Compound, Symmetry, Case, Functional, Result, experiment
Al3 As2 Sb1, "I-4m2, No. 119", under uniaxial strain of +0.75% in the [001] direction, r²SCAN, a-axis lattice constant 4.126 Å; lattice parameter c 17.64 Å; ρ 3.899 g/cm^3; mean nearest-neighbour (NN) spacing 2.511 Å; shortest center-to-vertex distance in the Sb coordination polyhedron 2.626 Å; distance from Sb to its farthest first-shell neighbor 2.626 Å, -
F2 Fe1 Li1 O1, "C2/c, No. 15", -, PBE+U, a-axis lattice constant 9.756 Å; b lattice parameter 8.878 Å; lattice parameter c 5.273 Å; conventional unit cell angle β 98.60 °, -
ordered SnSSe0.5Te0.5, "P3m1, No. 156", -2% equibiaxial strain in (0001), PBE+D3(BJ), a-axis lattice constant 3.723 Å; lattice parameter c 12.27 Å; ρ 5.727 g/cm^3; mean nearest-neighbour (NN) spacing 2.674 Å; shortest center-to-vertex distance in the S coordination polyhedron 2.597 Å; distance from S to its farthest first-shell neighbor 2.601 Å, -
Sr3HfZr2O9, P4/mmm, +1% uniaxial strain along [001], r²SCAN, a-axis lattice constant 4.128 Å; lattice parameter c 12.53 Å; ρ 5.971 g/cm^3; mean nearest-neighbour (NN) spacing 2.237 Å; shortest center-to-vertex distance in the Hf coordination polyhedron 2.064 Å; distance from Hf to its farthest first-shell neighbor 2.065 Å, -
Al1 Ga2 P3, "P3m1, No. 156", -, r²SCAN, a-axis lattice constant 3.862 Å; lattice parameter c 18.91 Å; ρ 3.526 g/cm^3; mean nearest-neighbour (NN) spacing 2.363 Å, -
orthorhombic LaInO3, -, -, GGA-PBE, a-axis lattice constant 6.011 Å; b lattice parameter 8.347 Å; lattice parameter c 5.770 Å; ρ 6.923 g/cm^3; mean nearest-neighbour (NN) spacing 2.232 Å, "a = 5.94, b = 8.216, c = 5.723 Å (295 K, diffraction, on the paper's own axes)"
ordered Mo0.5W0.5B4, "C2/m, No. 12", under uniaxial strain of -1.2% in the [001] direction, GGA-PBEsol, a-axis lattice constant 7.619 Å; b lattice parameter 2.956 Å; lattice parameter c 7.508 Å; ρ 7.279 g/cm^3; mean nearest-neighbour (NN) spacing 1.855 Å; shortest center-to-vertex distance in the B coordination polyhedron 1.770 Å, -
ordered CdS0.25Se0.5Te0.25, "P3m1, No. 156", "40% unlike-species pairs, P3m1 ordering", GGA-PBEsol, a-axis lattice constant 4.332 Å; lattice parameter c 14.16 Å; ρ 5.537 g/cm^3; mean nearest-neighbour (NN) spacing 2.619 Å, -
orthorhombic PtSi, "Pnma, No. 62", -4.5% equibiaxial strain in (001), GGA-PBEsol, a-axis lattice constant 5.334 Å; b lattice parameter 3.445 Å; lattice parameter c 6.213 Å; ρ 12.98 g/cm^3; mean nearest-neighbour (NN) spacing 2.399 Å; shortest center-to-vertex distance in the Si coordination polyhedron 2.399 Å, "PtSi (oP8, Pnma): a = 5.93 Å (on the paper's own axes); unstrained PtSi (orthorhombic, Pnma): density = 12.4 g/cm³ (298 K)"
Al1 N6 Sc5, "C2/m, No. 12", -, GGA-PBE, a-axis lattice constant 16.33 Å; b lattice parameter 3.148 Å; lattice parameter c 5.468 Å; ρ 4.201 g/cm^3; mean nearest-neighbour (NN) spacing 2.202 Å; conventional unit cell angle β 109.2 °, -
Ag1 Ga1 O4 Zn2, "P2/m, No. 10", under 6 GPa, GGA-PBEsol, a-axis lattice constant 5.314 Å; b lattice parameter 2.917 Å; lattice parameter c 6.217 Å; ρ 7.122 g/cm^3; mean nearest-neighbour (NN) spacing 1.988 Å; shortest center-to-vertex distance in the O coordination polyhedron 1.952 Å, -
As4 Mn1 Zn7, "P-42m, No. 111", under 1 GPa, GGA-PBE, a-axis lattice constant 5.561 Å; lattice parameter c 7.557 Å; ρ 5.772 g/cm^3; mean nearest-neighbour (NN) spacing 2.522 Å; average distance from the Zn site to its first coordination shell 2.849 Å, -
Ga3Al4PAs6, Cm, -1% biaxial strain in the (100) plane, GGA-PBE, a-axis lattice constant 13.44 Å; b lattice parameter 3.995 Å; lattice parameter c 11.98 Å; ρ 4.138 g/cm^3; mean nearest-neighbour (NN) spacing 2.442 Å; shortest center-to-vertex distance in the As coordination polyhedron 2.457 Å, -
Pb1 S1 Se1 Zn1, "P4/mmm, No. 123", under 4 GPa, r²SCAN, a-axis lattice constant 3.917 Å; lattice parameter c 5.691 Å; ρ 7.296 g/cm^3; mean nearest-neighbour (NN) spacing 2.770 Å; shortest center-to-vertex distance in the Zn coordination polyhedron 2.770 Å; distance from Zn to its farthest first-shell neighbor 2.845 Å, -
Co1 Ni2 Sn6, "I4/mmm, No. 139", -, GGA-PBEsol, a-axis lattice constant 4.359 Å; lattice parameter c 18.50 Å; ρ 8.394 g/cm^3; mean nearest-neighbour (NN) spacing 2.660 Å; shortest center-to-vertex distance in the Sn coordination polyhedron 2.656 Å; distance from Sn to its farthest first-shell neighbor 3.107 Å, -
O6 Ru1 Sr2 Zr1, "I4/m, No. 87", under 3 GPa, GGA-PBEsol, a-axis lattice constant 5.601 Å; lattice parameter c 8.041 Å; ρ 6.104 g/cm^3; mean nearest-neighbour (NN) spacing 2.099 Å; shortest center-to-vertex distance in the Zr coordination polyhedron 2.055 Å; distance from Zr to its farthest first-shell neighbor 2.056 Å, -
hexagonal Na3Sb, -, +1.5% equibiaxial strain in (0001), GGA-PBEsol, a-axis lattice constant 5.383 Å; lattice parameter c 9.408 Å; ρ 2.683 g/cm^3; mean nearest-neighbour (NN) spacing 3.117 Å; shortest center-to-vertex distance in the Sb coordination polyhedron 3.108 Å; distance from Sb to its farthest first-shell neighbor 3.486 Å, "unstrained Na3Sb (Na3As type, P63/mmc): a = 5.355, c = 9.496 Å; unstrained Na3Sb (P63/mmc): density = 2.69 g/cm³ (X-ray density)"
MgIrAs2, R3m, -, GGA-PBE, a-axis lattice constant 4.065 Å; lattice parameter c 20.09 Å; ρ 6.350 g/cm^3; mean nearest-neighbour (NN) spacing 2.425 Å, -
Hf2 O8 Ti1 V1, "C2/m, No. 12", -2.4% equibiaxial strain in (001), GGA-PBEsol, a-axis lattice constant 9.110 Å; b lattice parameter 6.023 Å; lattice parameter c 4.807 Å; ρ 7.351 g/cm^3; mean nearest-neighbour (NN) spacing 1.951 Å; shortest center-to-vertex distance in the O coordination polyhedron 1.916 Å, -
Bi1 Ge1 Sb1 Te4, "C2/m, No. 12", -2.4% equibiaxial strain in (001), GGA-PBEsol, a-axis lattice constant 25.80 Å; b lattice parameter 4.159 Å; lattice parameter c 7.668 Å; ρ 7.435 g/cm^3; mean nearest-neighbour (NN) spacing 2.968 Å; shortest center-to-vertex distance in the Sb coordination polyhedron 2.976 Å, -
VRh2Sn, I4/mmm, -0.5% biaxial strain in the (001) plane, r²SCAN, a-axis lattice constant 4.090 Å; lattice parameter c 7.254 Å; ρ 10.27 g/cm^3; mean nearest-neighbour (NN) spacing 2.733 Å; shortest center-to-vertex distance in the Sn coordination polyhedron 2.733 Å; distance from Sn to its farthest first-shell neighbor 2.892 Å, "unstrained VRh2Sn (tetragonally distorted Heusler, I4/mmm): a = 4.062, c = 7.291 Å"
MnFe2Ni3, Pmmm, +0.75% biaxial strain in the (100) plane, GGA-PBEsol, a-axis lattice constant 2.443 Å; b lattice parameter 3.574 Å; lattice parameter c 7.429 Å; ρ 8.776 g/cm^3; mean nearest-neighbour (NN) spacing 2.443 Å; shortest center-to-vertex distance in the Mn coordination polyhedron 2.443 Å, -
Al6 Nb1 Ti1, "C2/m, No. 12", -, GGA-PBEsol, a-axis lattice constant 9.391 Å; b lattice parameter 3.815 Å; lattice parameter c 7.637 Å; ρ 4.023 g/cm^3; mean nearest-neighbour (NN) spacing 2.695 Å; conventional unit cell angle β 114.1 °, -
Co1 Ni3 Si10 Ti1, "R3m, No. 160", -, GGA-PBE, a-axis lattice constant 3.760 Å; lattice parameter c 51.13 Å; ρ 4.486 g/cm^3; mean nearest-neighbour (NN) spacing 2.333 Å, -
Ba2 Cu2 La1 O7 Tl1, "Pmm2, No. 25", -, GGA-PBEsol, a-axis lattice constant 3.881 Å; b lattice parameter 12.51 Å; lattice parameter c 3.908 Å; ρ 7.502 g/cm^3; mean nearest-neighbour (NN) spacing 2.164 Å, -
As1 I1 Zn2, "P-6m2, No. 187", under 2 GPa, GGA-PBEsol, a-axis lattice constant 3.838 Å; lattice parameter c 6.585 Å; ρ 6.573 g/cm^3; mean nearest-neighbour (NN) spacing 2.669 Å; shortest center-to-vertex distance in the I coordination polyhedron 2.990 Å; distance from I to its farthest first-shell neighbor 2.990 Å, -
ordered Ga0.5Al0.5P0.25As0.75, "P-4m2, No. 115", +1% equibiaxial strain in (001), r²SCAN, a-axis lattice constant 4.019 Å; lattice parameter c 11.12 Å; ρ 4.154 g/cm^3; mean nearest-neighbour (NN) spacing 2.436 Å; shortest center-to-vertex distance in the Al coordination polyhedron 2.405 Å; distance from Al to its farthest first-shell neighbor 2.454 Å, -
Ga2Al2SnO8, C2/m, +1% biaxial strain in the (100) plane, r²SCAN, a-axis lattice constant 11.88 Å; b lattice parameter 3.085 Å; lattice parameter c 9.561 Å; ρ 5.005 g/cm^3; mean nearest-neighbour (NN) spacing 1.847 Å; shortest center-to-vertex distance in the Ga coordination polyhedron 1.935 Å, -
K2 Nb1 O6 Sb1, "Pmm2, No. 25", -1% equibiaxial strain in (100), GGA-PBEsol, a-axis lattice constant 3.995 Å; b lattice parameter 7.849 Å; lattice parameter c 3.965 Å; ρ 5.194 g/cm^3; mean nearest-neighbour (NN) spacing 2.122 Å; shortest center-to-vertex distance in the Nb coordination polyhedron 1.910 Å, -
Cu1 F6 Sn1, "R-3, No. 148", under uniaxial strain of +2% in the [0001] direction, GGA-PBEsol, a-axis lattice constant 5.118 Å; lattice parameter c 14.14 Å; ρ 4.601 g/cm^3; mean nearest-neighbour (NN) spacing 1.995 Å; shortest center-to-vertex distance in the Sn coordination polyhedron 1.993 Å; distance from Sn to its farthest first-shell neighbor 1.993 Å, "unstrained Cu1 F6 Sn1 (LiSbF6 type, R-3): a = 5.13, c = 13.82 Å"
Mo1 Re1 S4, "R3m, No. 160", -, r2SCAN+D3(BJ), a-axis lattice constant 3.224 Å; lattice parameter c 35.99 Å; ρ 6.311 g/cm^3; mean nearest-neighbour (NN) spacing 2.394 Å; shortest center-to-vertex distance in the S coordination polyhedron 2.376 Å; distance from S to its farthest first-shell neighbor 2.412 Å, -
Hf1 O3 Sr1, "P4/mbm, No. 127", under uniaxial strain of +0.75% in the [110] direction, r²SCAN, a-axis lattice constant 5.758 Å; lattice parameter c 4.130 Å; ρ 7.619 g/cm^3; mean nearest-neighbour (NN) spacing 2.183 Å; shortest center-to-vertex distance in the Sr coordination polyhedron 2.642 Å; distance from Sr to its farthest first-shell neighbor 2.879 Å, "unstrained Hf1 O3 Sr1 (orthorhombic perovskite, Pnma): density = 7.6 g/cm³"